Simulation summary

hexagonal FeGe [P6/mmm] was studied in r²SCAN, with independent particles, where its thin-film extinction coefficient (k) at λ = 193 nm equals 2.49 and its index of refraction of the film at 193 nm equals 1.63.
3R-copper aluminum oxide was studied in r²SCAN+U, where its shear modulus μ equals 83 GPa and its Young's modulus E equals 217 GPa.
Within DD-r²SCANH with spin-orbit coupling, Cd₂MgSSe₂ [Cmc2₁] is found to have a calculated bandgap energy of 2.98 eV.
gaspéite (nickel carbonate) was studied in B3LYP, where its magnetic moment equals 0.00 μB/atom.
BiSc(PO4)2 [I-4m2] was studied in r2SCAN, where its r2SCAN phonon thermal conductivity in the a direction at 300 K from Boltzmann transport theory equals 3.10 W/(m·K), its κ_lat,b (300 K, BTE, r2SCAN) equals 3.10 W/(m·K), its c-axis lattice thermal conductivity at 300 K from the Boltzmann transport equation with r2SCAN equals 4.41 W/(m·K), its mean free path above which phonons carry half of the heat at 300 K (Boltzmann transport, r²SCAN) equals 13.0 nm, its lattice contribution to the thermal conductivity at 300 K (directional average, single isotope per element, r2SCAN + BTE) equals 3.55 W/(m·K) and its four-phonon contribution to the total scattering rate of heat-carrying phonons at 300 K (BTE, r2SCAN) equals 8.7 %.
Within r2SCAN, Zn5SeS4 [I-4] is found to have a magnetic moment of 0.00 μB/atom.
Within r²SCAN+U, double perovskite Ba₂CoO₆Re is found to have a largest atomic magnetic moment of 2.60 Bohr magnetons, a saturation magnetization of 0.18 T and an E(lowest non-FM order) − E(FM) of 31 meV per magnetic atom.
P₂Pd₆Sr [Pa3̄] was studied in r2SCAN, where its magnetic moment equals 0.00 μB/atom.
LuNi₄P₂ [P4₂/mnm] was studied in r2SCAN, where its mean atomic volume equals 12.4 Å^3/atom.
The (211) surface plane of Nb₆Si₅ [Ibam] was studied in r2SCAN, where its work function φ equals 4.28 eV.
Within r²SCAN+rVV10, the (111) surface plane of Bi₃HgLi₄ [P4/mmm] is found to have a work function φ of 3.70 eV.
In the lab, HfS3 (P21/m) shows a band gap of 1.95 eV. Within HSE06, hafnium trisulfide [P2₁/m] is found to have a calculated bandgap energy of 1.97 eV.